According to G0W0@r2SCAN, Cd2OS [I-42d] has a calculated E_g^G₀W₀ of 1.40 eV.

At the G0W0@r2SCAN level, 1T-ZrSe₂ shows a calculated E_g^G₀W₀ of 1.21 eV. Experiment gives it a band gap of 1.1 eV (1T).

At the G0W0@r2SCAN level, MoSeS [P3̄m1, no. 164] shows a calculated E_g^G₀W₀ of 1.21 eV. Measurements on MoSeS (P3m1) find an optical gap of 1.68 eV (film, 1 layer, photoluminescence).

At the G0W0@r2SCAN level, cubic perovskite BaTiO₃ shows a calculated E_g^G₀W₀ of 3.34 eV. As measured, it has a band gap of 3.41 eV (thermal gap from high-temperature equilibrium conductivity (above 600 C), conductivity minimum vs PO2).

At the G0W0@r2SCAN level, MgHgSi2P4 [I-4] shows a calculated E_g^G₀W₀ of 2.31 eV.

According to G0W0@r2SCAN, Hg₄BeSe₅ [I4̄, no. 82] has a calculated E_g^G₀W₀ of 0.52 eV.

According to G0W0@r2SCAN, Cd₄TeSe₂S [I4̄2m, no. 121] (against: CdS) has a calculated E_g^G₀W₀ of 1.77 eV.

According to G0W0@r2SCAN, ZnGaAsS [R3m] has a calculated E_g^G₀W₀ of 2.23 eV.